InPS4 in I-4, on the r2SCAN structure by G0W0 and the Bethe-Salpeter equation, for the lowest exciton, which may be dark or indirect (remark: estimated for the indirect exciton, with the direct one at 3.78 eV) => calculated optical gap 3.61 eV [lab value: band gap 3.44 eV]
hexagonal CrSi2 by SCAN => lattice constant a 4.368 Å, lattice constant c 6.288 Å [lab value: a = 4.428, c = 6.363 Å (hexagonal)]
MgCu2 in Fd-3m by LAK => volume 14.7 Å³ per atom [lab value: volume 14.42 Å³/atom (diffraction)]
yttrium molybdenum oxide Y2Mo4O15 in P21/c, No. 14 by vdW-DF2 => calculated least direct gap 3.20 eV
γ'-MoC in P63/mmc by r²SCAN => elastic constant C33 500 GPa, elastic constant C44 150 GPa, elastic constant C66 185 GPa
barium iron selenide BaFe2Se3 in Pnma, No. 62 by revPBE => calculated least direct gap 0.51 eV [lab value: band gap 0.25 eV (single crystal, 300 K, optical conductivity onset from reflectivity)]
orthorhombic LaGaO3 in Pnma, No. 62, with r2SCAN cell and atomic positions by r2SCANh => calculated band gap 5.29 eV [lab value: band gap 4.4 eV]
stannite Cu2CoSnS4 by vdW-DF2 (remark: in its own antiferromagnetic order) => net moment 0.00 μB per atom
cubic BP by B3LYP => Debye temperature 1098 K [lab value: Debye temperature 1025 K (zincblende)]
bismuth manganese oxide BiMn2O5 in Pbam, No. 55 by RPBE => lattice constant a 7.749 Å, lattice constant b 8.663 Å, lattice constant c 5.828 Å [lab value: a = 7.54, b = 8.534, c = 5.766 Å (diffraction, on the paper's own axes)]
chromium arsenide CrAs in Pnma, No. 62 by revPBE => spin moment of Cr 2.45 μB, spin moment of As 0.08 μB [lab value: ordered moment 1.7 μB (MnP type, for Cr, double-helical magnetic order)]
α-CaSiN2 by LAK => volume 12.2 Å³ per atom [lab value: volume 12.11 Å³/atom (150 K, diffraction)]
Zn2Mo3O8 in P63mc by vdW-DF2 => energy of formation -2.06 eV per atom
bismuth magnesium vanadium oxide BiMg2VO6 in Pnma, No. 62 by HSEsol => calculated least direct gap 4.60 eV
delta-AuSn in P63/mmc by r2SCAN+rVV10 => energy of formation -0.14 eV per atom [lab value: formation enthalpy -30.5 kJ/mol (hexagonal, 298 K)]
alpha-Al2O3 by GGA-PBEsol => elastic constant C33 466 GPa, elastic constant C44 141 GPa, elastic constant C66 155 GPa [lab value: C33 501.9 GPa (sapphire, single crystal), C44 141 GPa (corundum, single crystal, 298 K), C66 170.5 GPa (corundum, single crystal)]